First-principles data

According to PET-OMat-S (machine-learned potential), Ge5Pb2Si5 in P3m1, No. 156 (remark: without LO-TO splitting) has a highest phonon wavenumber at q = 0 (without LO–TO splitting) of 420 cm-1.

According to PET-MAD-S 1.6 (machine-learned potential), a two-dimensional (2D) nanosheet of BiSbTe3 (in-plane εxx = εyy = +2%) (remark: without LO-TO splitting) has a highest phonon wavenumber at q = 0 (without LO–TO splitting) of 168 cm-1.

According to PET-OMAD-S (machine-learned potential), H2O6SnW in R-3, No. 148 (remark: without LO-TO splitting) has a highest phonon wavenumber at q = 0 (without LO–TO splitting) of 1325 cm-1.

Experiment gives unstrained HfS2 (P-3m1) a highest zone-centre phonon of 338 cm⁻¹ (Raman at room temperature). According to PBE+D3(BJ), CdI2-type hafnium disulphide (-1% [11-20] uniaxial strain) (remark: without LO-TO splitting) has a highest phonon wavenumber at q = 0 (without LO–TO splitting) of 336 cm-1.

At the GGA-PBE level, a two-dimensional (2D) nanosheet of niobium diselenide (in-plane εxx = εyy = +2.4%) (remark: without LO-TO splitting) shows a highest phonon wavenumber at q = 0 (without LO–TO splitting) of 266 cm-1.

At the MACE-MPA-0 (machine-learned potential) level, ZrTa2Si3 in P-3m1 (remark: without LO-TO splitting) shows a highest phonon wavenumber at q = 0 (without LO–TO splitting) of 351 cm-1.

At the PET-OMat-S (machine-learned potential) level, Nb2O8TaV in Cmm2, No. 35 (remark: without LO-TO splitting) shows a highest phonon wavenumber at q = 0 (without LO–TO splitting) of 711 cm-1.

According to r2SCAN meta-GGA, SiSn in Fm-3m (+1.5% biaxial strain in the (001) plane) (remark: without LO-TO splitting) has a highest phonon wavenumber at q = 0 (without LO–TO splitting) of 196 cm-1.

According to MACE-MPA-0 (machine-learned potential), FeNi2O6P in R3, No. 146 (remark: without LO-TO splitting) has a highest phonon wavenumber at q = 0 (without LO–TO splitting) of 732 cm-1.

At the GGA-PBE level, rock-salt TiN in Fm-3m (remark: without LO-TO splitting) shows a highest phonon wavenumber at q = 0 (without LO–TO splitting) of 506 cm-1.

At the GGA-PBE level, FeSeTe in Pmn21, No. 31 (-0.75% [010] uniaxial strain) (remark: without LO-TO splitting) shows a highest phonon wavenumber at q = 0 (without LO–TO splitting) of 278 cm-1.

According to GGA-PBE, AsIn3Sb2 in I-4m2, No. 119 (remark: without LO-TO splitting) has a highest phonon wavenumber at q = 0 (without LO–TO splitting) of 189 cm-1.

According to r2SCAN meta-GGA, a two-dimensional (2D) nanosheet of ClScTe (in-plane uniaxial ε = +1.2%, ⊥ shortest lattice translation) (remark: without LO-TO splitting) has a highest phonon wavenumber at q = 0 (without LO–TO splitting) of 451 cm-1.

At the GGA-PBEsol level, HfMo4Zr in F-43m, No. 216 (under an applied pressure of 5 GPa) (remark: without LO-TO splitting) shows a highest phonon wavenumber at q = 0 (without LO–TO splitting) of 354 cm-1.

According to DFT-LDA, aluminum thiophosphate in P-42c, No. 112 (remark: without LO-TO splitting) has a highest phonon wavenumber at q = 0 (without LO–TO splitting) of 583 cm-1.

According to GGA-PBE, Ge2O6PbSr in P4/mmm, No. 123 (remark: without LO-TO splitting) has a highest phonon wavenumber at q = 0 (without LO–TO splitting) of 635 cm-1.

Experimentally, unstrained SiO2 (P3221) has a highest zone-centre phonon of 1157 cm⁻¹ (1.5 K, infrared reflectivity fit). At the non-SCC DFTB (tight binding) level, α-quartz SiO2 in P3121 (-1% biaxial strain in the (0001) plane) (remark: without LO-TO splitting) shows a highest phonon wavenumber at q = 0 (without LO–TO splitting) of 1174 cm-1.

At the PET-OMat-S (machine-learned potential) level, L21 AlCu2Zr (remark: without LO-TO splitting) shows a highest phonon wavenumber at q = 0 (without LO–TO splitting) of 252 cm-1.

At the MACE-MPA-0 (machine-learned potential) level, As3C2Zr5 in R-3m, No. 166 (remark: without LO-TO splitting) shows a highest phonon wavenumber at q = 0 (without LO–TO splitting) of 505 cm-1.

At the GGA-PBE level, KBiTe2 in R-3m (+1.6% biaxial strain in the (0001) plane, other dimensions held) (remark: without LO-TO splitting) shows a highest phonon wavenumber at q = 0 (without LO–TO splitting) of 118 cm-1.

At the PET-OMAD-S (machine-learned potential) level, MoN6Nb5 in Amm2, No. 38 (remark: without LO-TO splitting) shows a highest phonon wavenumber at q = 0 (without LO–TO splitting) of 656 cm-1.

According to GFN1-xTB (tight binding), Al7N2P3As2 in Imm2 (remark: without LO-TO splitting) has a highest phonon wavenumber at q = 0 (without LO–TO splitting) of 438 cm-1.

At the WC level, Al3In in P-6m2, No. 187 (remark: without LO-TO splitting) shows a highest phonon wavenumber at q = 0 (without LO–TO splitting) of 298 cm-1.

At the SevenNet-l3i5 (machine-learned potential) level, YAlPb in Cmcm (remark: doubtful: it relaxed to a cell whose proportions differ from the given one's by over 8%; without LO-TO splitting) shows a highest phonon wavenumber at q = 0 (without LO–TO splitting) of 244 cm-1.

According to GGA-PBEsol, OsSi in Pm-3m (+4.5% shear strain between [110] and [001]) (remark: without LO-TO splitting) has a highest phonon wavenumber at q = 0 (without LO–TO splitting) of 304 cm-1.

At the MACE-MPA-0+D3(BJ) (machine-learned potential) level, WMoS2Te2 in P-6m2 (at 6 GPa) (remark: without LO-TO splitting) shows a highest phonon wavenumber at q = 0 (without LO–TO splitting) of 426 cm-1.

At the GGA-PBE level, AlBN2 in P3m1, No. 156 (remark: without LO-TO splitting) shows a highest phonon wavenumber at q = 0 (without LO–TO splitting) of 1004 cm-1.

According to GGA-PBE, CuAu-ordered AsGa2P ((001) in-plane biaxial strain of -3%, no out-of-plane cell relaxation) (remark: without LO-TO splitting) has a highest phonon wavenumber at q = 0 (without LO–TO splitting) of 367 cm-1.

In the lab, CdS (F-43m) shows a highest zone-centre phonon of 246 cm⁻¹ (film, 4.1 nm, 100 K, in situ resonant Raman). At the Stillinger-Weber (force field) level, zinc-blende cadmium sulphide (+1.5% [111] uniaxial strain, lateral dimensions fixed) (remark: without LO-TO splitting) shows a highest phonon wavenumber at q = 0 (without LO–TO splitting) of 378 cm-1.

According to GGA-PBE, B2NP in P-4m2, No. 115 (under biaxial strain of -2.4% in the (001) plane) (remark: without LO-TO splitting) has a highest phonon wavenumber at q = 0 (without LO–TO splitting) of 923 cm-1.

When Si0.75Ge0.25 (diamond-type random alloy, Fd-3m) is measured, the highest zone-centre phonon is 502 cm⁻¹ (film, 300 K, Raman scattering). At the Tersoff (force field) level, GeSi3 in C2/m, No. 12 (under an applied pressure of 1 GPa) (remark: without LO-TO splitting) shows a highest phonon wavenumber at q = 0 (without LO–TO splitting) of 537 cm-1.

According to GGA-PBEsol, Hf2KLaO6 in I-42m, No. 121 (+3% [001] uniaxial strain) (remark: without LO-TO splitting) has a highest phonon wavenumber at q = 0 (without LO–TO splitting) of 779 cm-1.